Simulation summary

vdW-DF run on BaGaBO3F2 (P63/m) finished: computed energy gap = 5.57 eV
HSE run on VSnSe4, two-dimensional (2D) nanosheet (remark: doubtful: this k-mesh is coarse for a metal) finished: electron work function = 5.58 eV
HSE06@PBE run on tetragonal SrHfO3 (I4/mcm) finished: computed energy gap = 5.84 eV; vs experiment: SrHfO3 (cubic perovskite, Pm-3m): band gap 6.1 eV
GW (G0W0 from LDA) run on Sr3O2S (No. 164) finished: computed min. direct gap = 4.564 eV
BLYP run on CsSi (I41/acd) finished: computed min. direct gap = 1.171 eV
GGA-PBEsol run on Hf2VTiO8 (P-4m2) finished: formation enthalpy = -3.08 eV/atom
r²SCAN run on Ba2GaTaO6 (No. 123), +2.4% equibiaxial strain in (100) finished: minimum optical phonon frequency ω_min at the Γ point (imaginary modes negative) = -138.9 1/cm
r²SCAN run on Sc4Al3N7 (No. 166) finished: computed energy gap = 0.81 eV
r²SCAN run on germanium monosulfide, two-dimensional (2D) nanosheet (remark: without LO-TO splitting) finished: maximum zone-center phonon frequency (no LO-TO splitting) = 363 1/cm
GGA-PBE run on Hf4TiC2N3 (R3m), -1.5% uniaxial strain along [0001] finished: density of states N(E) averaged over approximately EF ± 0.2 eV = 0.249 states/eV per atom
SevenNet-l3i5 (machine-learned potential) run on Sn2ZrPbO6 (No. 123) finished: volume per atom = 15.2 Å³ per atom
GGA-PBEsol run on Ge2SiN4 (Pm) finished: unit-cell parameter a = 7.904 Å, lattice constant b = 3.023 Å, lattice constant c = 7.910 Å, D_calc = 4.652 g/cc, mean NN distance = 1.785 Å, conventional-cell β = 120.0 °
GGA-PBE run on HfMoCo2Si2 (No. 26), -1.5% equibiaxial strain in (001) finished: volume per atom = 13.2 Å³ per atom
HSE06@PBE run on BaSrZrSnO6 (No. 216), -0.8% equibiaxial strain in (001) finished: computed energy gap = 6.30 eV
PET-OMat-S (machine-learned potential) run on Fe13Mn3 (No. 123) (remark: without LO-TO splitting) finished: maximum zone-center phonon frequency (no LO-TO splitting) = 319 1/cm
GGA-PBE run on TiTaNbN3 (Imm2) (remark: doubtful: it includes the strain energy of another functional's geometry) finished: formation enthalpy = -1.21 eV/atom
PBE+D4 run on Ba2Al4AsP3 (No. 4), uniaxial ε_[100] = -1.5%, ε⊥ = 0 (remark: doubtful: the k-points may have missed a band edge, or a crossing of bands) finished: conduction-band effective mass = 0.49 m_e
LDA run on PbZnO2 (No. 99) finished: computed energy gap = 1.55 eV
PET-MAD-S 1.6 (machine-learned potential) run on hafnium silicate (No. 166), -0.75% equibiaxial strain in (0001) finished: volume per atom = 22.8 Å³ per atom; vs experiment: unstrained HfSiO4 (I41/amd): volume 10.73 Å³/atom (diffraction)
r²SCAN+rVV10 run on Si4C3Ge (Amm2) (remark: doubtful: it includes the strain energy of another functional's geometry) finished: formation enthalpy = 0.16 eV/atom
LDA run on Mn2NiCuSb2 (No. 160) finished: net magnetization = 1.38 μB per atom
PBE+D3(BJ) run on W2SeTe3 (No. 156), P = 4.5 GPa finished: minimum optical phonon frequency ω_min at the Γ point (imaginary modes negative) = 38.04 1/cm
MACE-MPA-0+D3(BJ) (machine-learned potential) run on LuScTa2O8 (No. 3) finished: G_Hill = 62.32 GPa, VRH Young's modulus = 164.7 GPa, Poisson's ratio (Voigt–Reuss–Hill average) = 0.322, longitudinal acoustic velocity (polycrystalline average) = 5.401 km/s, transverse sound velocity vt of the polycrystalline aggregate = 2.769 km/s, elastic Debye temperature θD = 402.4 K
GGA-PBEsol run on Be2Zn3S3Se2 (No. 160), -1.5% equibiaxial strain in (0001) finished: volume per atom = 18.0 Å³ per atom
GGA-PBEsol run on Ni4GeSi3 (No. 6) finished: D_calc = 6.697 g/cc, mean NN distance = 2.278 Å, unit-cell parameter a = 5.190 Å, lattice constant b = 3.337 Å, lattice constant c = 5.606 Å, conventional-cell β = 90.08 °
SCAN run on CaTi2Ga2 (No. 129), in the CaTi2Pb2 lattice (remark: doubtful) finished: net magnetization = 0.61 μB per atom
optB86b-vdW run on germanium ditelluride (No. 137) finished: density of states N(E) averaged over approximately EF ± 0.2 eV = 0.395 states/eV per atom
PBE+U run on K3Co2O4 (No. 63) finished: maximum atom-resolved spin moment = 1.710 μ_B
rVV10 run on rock-salt indium monoselenide (No. 225) finished: density of states N(E) averaged over approximately EF ± 0.2 eV = 0.532 states/eV per atom, ⟨vF⟩ = 7.937 10⁵ m/s
GGA-PBE run on NbMoN2 (P63/mmc), +2.4% uniaxial strain along [0001] finished: volume per atom = 10.6 Å³ per atom
MS2 run on SnGeS2Se2, two-dimensional (2D) nanosheet finished: VBM depth below vacuum = 6.08 eV
GGA-PBEsol run on YLuCl6, two-dimensional (2D) nanosheet, both in-plane lattice constants changed by +1.5% finished: minimum optical phonon frequency ω_min at the Γ point (imaginary modes negative) = 52.00 1/cm